Simulation summary

Compound & Symmetry & System & Functional & Remark & Result & observed \\
\hline
tetragonal MnFeNi$_{6}$ & P4/mmm & under uniaxial strain of +0.8% in the [001] direction & DFT (PBE) & - & density of states within about 0.2 eV of the Fermi level 0.742 states/eV per atom; spin polarisation near the Fermi level -39.66 %; largest spin moment on one atom 3.376 μB; energy relative to the unstrained cell 0.381 meV/atom; uniaxial stress, positive in tension 1.320 GPa & - \\
Ga2Se2Te & - & sheet & DFT-LDA & - & density of states within about 0.2 eV of the Fermi level 0.301 states/eV per atom & - \\
monoclinic Ni$_{3}$Ag$_{3}$Bi$_{2}$ & Pm & same cell size and shape as Ni$_{3}$Ag$_{3}$Sn$_{2}$ & AM05 & - & density of states within about 0.2 eV of the Fermi level 0.467 states/eV per atom & - \\
NaCl-type YS & - & - & DFT (PBE) & - & density of states within about 0.2 eV of the Fermi level 0.466 states/eV per atom; mean Fermi velocity 8.553 10⁵ m/s; shear modulus (Hill average) 42.36 GPa; Young's modulus (Hill average) 110.5 GPa; elastic constant C11 226.5 GPa; elastic constant C12 28.37 GPa & shear modulus 48.9 GPa (from the elastic constants, on a single crystal), Young's modulus 125.5 GPa (single crystal, isotropic average of ultrasonic single-crystal elastic constants), C11 250 GPa, C12 20 GPa \\
L12 MgAg$_{3}$ & Pm$\bar{3}$m & biaxial ε$_{∥}$ = +1.5%, (001) plane & WC & - & density of states within about 0.2 eV of the Fermi level 0.289 states/eV per atom; mean Fermi velocity 12.14 10⁵ m/s & - \\
tetragonal Sr$_{2}$AsVO$_{6}$ & P4/mmm & - & DFT (PBEsol) & - & density of states within about 0.2 eV of the Fermi level 0.250 states/eV per atom; spin polarisation near the Fermi level 63.25 %; largest spin moment on one atom 0.841 μB & - \\
monoclinic TaNbW$_{2}$ & P2/m & under uniaxial strain of -3% in the [100] direction, other dimensions fixed & vdW-DF-cx & - & density of states within about 0.2 eV of the Fermi level 0.605 states/eV per atom & - \\
BiFeO3 & R3c & -1% biaxial strain in the (10-10) plane & DFT (PBEsol) & - & density of states within about 0.2 eV of the Fermi level 0.646 states/eV per atom; spin polarisation near the Fermi level -65.88 %; largest spin moment on one atom 2.340 μB & unstrained BiFeO3 (perovskite, R3c): ordered moment 3.7 μB (for Fe, neutron diffraction) \\
monoclinic ZrTiGeSi$_{3}$ & C2 & - & r2SCAN meta-GGA & - & density of states within about 0.2 eV of the Fermi level 0.335 states/eV per atom & - \\
trigonal HfOTe & P3m1 & - & rev-vdW-DF2 & - & density of states within about 0.2 eV of the Fermi level 0.313 states/eV per atom; mean Fermi velocity 3.151 10⁵ m/s & - \\
Cu5NiSn2 & Amm2 & -2% biaxial strain in the (010) plane & r2SCAN meta-GGA & - & density of states within about 0.2 eV of the Fermi level 0.376 states/eV per atom; mean in-plane stress, positive in tension -2.883 GPa & - \\
tetragonal VAl & P4/mmm & - & DFT-LDA & - & density of states within about 0.2 eV of the Fermi level 0.703 states/eV per atom; mean Fermi velocity 3.605 10⁵ m/s; elastic constant C11 339.9 GPa; elastic constant C12 34.45 GPa; elastic constant C13 112.8 GPa; elastic constant C33 258.3 GPa & - \\
tetragonal MoCu & P4/mmm & - & DFT (PBEsol) & - & density of states within about 0.2 eV of the Fermi level 0.680 states/eV per atom; mean Fermi velocity 5.719 10⁵ m/s; shear modulus (Hill average) 63.86 GPa; Young's modulus (Hill average) 174.9 GPa; Poisson's ratio (Hill average) 0.369; longitudinal speed of sound in a polycrystal 5.575 km/s & - \\
orthorhombic AlBP$_{2}$ & Cmm2 & - & rev-vdW-DF2 & - & density of states within about 0.2 eV of the Fermi level 0.059 states/eV per atom & - \\
hexagonal AlVGeN & P$\bar{6}$m2 & pressure: 1.5 GPa & rev-vdW-DF2 & doubtful & density of states within about 0.2 eV of the Fermi level 0.712 states/eV per atom & - \\
B8 FeO & P6$_{3}$/mmc & under uniaxial strain of +1.5% in the [11$\bar{2}$0] direction & DFT-LDA & - & density of states within about 0.2 eV of the Fermi level 0.880 states/eV per atom; mean Fermi velocity 1.808 10⁵ m/s; largest spin moment on one atom 3.207 μB & FeO (Fm-3m): ordered moment 4.03 μB (for Fe, for the composition Fe₀.₉₉O, at 8 K, by neutron diffraction, on a powder) \\
CsCl-type PdIn & - & - & r2SCAN meta-GGA & - & density of states within about 0.2 eV of the Fermi level 0.310 states/eV per atom; mean Fermi velocity 11.68 10⁵ m/s; shear modulus (Hill average) 34.11 GPa; Young's modulus (Hill average) 94.23 GPa; elastic constant C11 154.0 GPa; elastic constant C12 121.2 GPa & - \\
half-Heusler IrMnSb & F$\bar{4}$3m & under uniaxial strain of +1.2% in the [001] direction & DFT (PBEsol) & - & density of states within about 0.2 eV of the Fermi level 0.439 states/eV per atom; mean Fermi velocity 4.241 10⁵ m/s; spin polarisation near the Fermi level 64.28 %; largest spin moment on one atom 3.209 μB; energy relative to the unstrained cell 0.900 meV/atom; uniaxial stress, positive in tension 1.285 GPa & - \\
TiSeTe & - & isolated sheet & DFT-LDA & - & density of states within about 0.2 eV of the Fermi level 0.452 states/eV per atom & - \\
Pt & - & - & DFT-LDA & - & density of states within about 0.2 eV of the Fermi level 1.870 states/eV per atom; mean Fermi velocity 4.154 10⁵ m/s & - \\
orthorhombic PtPdNi$_{2}$ & Pmmm & - & WC & - & density of states within about 0.2 eV of the Fermi level 1.544 states/eV per atom; mean Fermi velocity 2.466 10⁵ m/s; spin polarisation near the Fermi level -63.69 %; largest spin moment on one atom 0.778 μB & - \\
WTe$_{2}$ & - & isolated sheet, same cell size and shape as SnTe$_{2}$ & MS2 & doubtful: the average over energy may be far from the value at the Fermi level itself, and can even change the other way & density of states within about 0.2 eV of the Fermi level 0.941 states/eV per atom & - \\
RuNi2AgAl4 & R-3m & +3.6% biaxial strain in the (0001) plane, other dimensions held & DFT (PBE) & - & density of states within about 0.2 eV of the Fermi level 0.339 states/eV per atom; energy relative to the unstrained cell 35.65 meV/atom; mean in-plane stress, positive in tension 10.84 GPa & - \\
η-Cu2In & P63/mmc & at 6 GPa & DFT (PBE) & - & density of states within about 0.2 eV of the Fermi level 0.181 states/eV per atom & - \\